Calculated properties

When YPd4Si2 [Pnma] is calculated with r²SCAN, the E_f is -0.84 eV per atom.
We ran r²SCAN, against HSE06's band edges on oxygen substituting for sulfur in BeS2Zn [No. 160] and found that its acceptor ionization energy is 3.64 eV and its deepest defect level measured from the nearest band edge is 0.26 eV.
When CdSb2O6 [P-31m] is calculated with HSE06, the calculated band-gap energy is 3.56 eV. When CdSb2O6 (P-31m) is measured, the band gap is 3.48 eV (powder, diffuse reflectance).
We ran the study of a defect (r²SCAN, against HSE06's band edges) on the silver interstitial in CaO11Ta4 [No. 182] and found that its defect formation enthalpy at mid-gap E_F under the growth conditions most favourable to the defect is 0.43 eV and its formation energy of the interstitial with the Fermi level at midgap, referenced to the pure element is 0.43 eV.